| Compound | Space group | Case | Theory | Remark | Result | measured |
|---|---|---|---|---|---|---|
| hexagonal diamond Si | P63/mmc | - | QSGW | - | calculated Eg (direct) 1.833 eV | Si (diamond, Fd-3m): smallest direct gap 3.4 eV (approximate) |
| GeTiO4 | Cmmm | at the lattice parameters of GeSiO4 | DD-PBE0 | - | calculated Eg (direct) 3.273 eV | - |
| ordered In0.25Al0.75P0.5Sb0.5 | Cm | - | HSE06 | - | calculated Eg (direct) 1.332 eV | - |
| CaCdZn2Se4 | Pmm2 | - | HSE06 | - | calculated Eg (direct) 2.269 eV | - |
| ZnAl2SnP4 | I-42m | - | LDA | - | calculated Eg (direct) 1.480 eV | - |
| Bi2H2ClI3 | P3m1 | - | HSE06+D3 | - | calculated Eg (direct) 1.688 eV | - |
| LiTiRhPb | F-43m | 5 GPa | DD-r2SCANH | - | calculated Eg (direct) 1.832 eV | - |
| Hg2Zn4S5Se | R3m | biaxial ε∥ = -1%, (0001) plane | CAM-B3LYP | - | calculated Eg (direct) 4.074 eV; elastic strain energy 1.809 meV/atom; direction-averaged in-plane stress σip (positive for tension) -1.300 GPa | - |
| TlCdRhCl6 | P312 | biaxial ε∥ = +1%, (10-10) plane | r2SCAN | - | calculated Eg (direct) 2.109 eV | - |
| ScInS2 | R-3m | - | WC | - | calculated Eg (direct) 1.240 eV | - |
| ScAl2Ga2N5 | R3m | - | r2SCAN | - | calculated Eg (direct) 3.004 eV | - |
| Al3As2Sb | Imm2 | biaxial ε∥ = +4.5%, (010) plane | LDA | - | calculated Eg (direct) 0.608 eV | - |
| ordered Cs0.5K0.5CdAs0.25P0.75 | Cm | - | HSE06 | - | calculated Eg (direct) 0.799 eV | - |
| ordered Sn0.75Ge0.25O2 | C2/m | - | HSE03+SOC | - | calculated Eg (direct) 2.622 eV | - |
| ordered Sn0.25Si0.375Ge0.375 | Pm | ε_[001] = +1%, uniaxial | ωB97X | - | calculated Eg (direct) 4.974 eV | - |
| ordered PbCdSe0.5S0.5Te | Pm | - | DD-RSH-CAM+SOC | - | calculated Eg (direct) 0.639 eV | - |
| chalcopyrite CuBS2 | - | biaxial ε∥ = +0.75%, (100) plane | WC | - | calculated Eg (direct) 1.686 eV | CuBS2 (I-42d): optical gap 3.61 eV (at an unstated temperature, by diffuse reflectance, on a powder) |
| Ag2CaSiTe4 | I-42m | - | PBEsol | - | calculated Eg (direct) 1.151 eV | - |
| ordered CuGa0.5Al0.5O2 | P-3m1 | 12 GPa | r2SCAN | doubtful: two programs disagree under PBEsol | calculated Eg (direct) 2.730 eV | - |
| CdMg2S2Se | R3m | 2 GPa | LDA | - | calculated Eg (direct) 1.430 eV | - |
| Mg6TeS4Se | Cm | - | r2SCAN | - | calculated Eg (direct) 3.564 eV | - |
| Cd4Hg2S4TeSe | P1 | +4.5% biaxial strain in the (001) plane | HSE06 | - | calculated Eg (direct) 0.858 eV | - |
| In3GaSe4 | R3m | - | HISS | - | calculated Eg (direct) 1.451 eV | - |
| AgPbSeF | P4/nmm | biaxial ε∥ = -0.5%, (001) plane | HISS | - | calculated Eg (direct) 2.740 eV | - |
| CsAcF4 | P4/mmm | ε_[001] = +3%, uniaxial | HSEsol | - | calculated Eg (direct) 8.050 eV | - |
| NaSrInF6 | P312 | 7.5 GPa | HSEsol | - | calculated Eg (direct) 8.015 eV | - |
| TiAs2O6F2 | P-3 | - | HISS | - | calculated Eg (direct) 5.992 eV | - |
| rutile TiO2 | P42/mnm | - | LC-ωPBE | - | calculated Eg (direct) 8.774 eV | smallest direct gap 3.2 eV (rutile) |
| orthorhombic Cd2SnO4 | - | - | HISS | - | calculated Eg (direct) 3.054 eV | - |
| LaAlPAs | Cm | - | evGW@r2SCAN | - | calculated Eg (direct) 0.867 eV | - |
| YAlF6 | Fm-3m | at the lattice parameters of YGaF6 | r2SCAN | - | calculated Eg (direct) 7.956 eV | - |
| monoclinic Ga2O3 | - | - | mBJ | - | calculated Eg (direct) 4.555 eV | smallest direct gap 4.9 eV (β, ARPES) |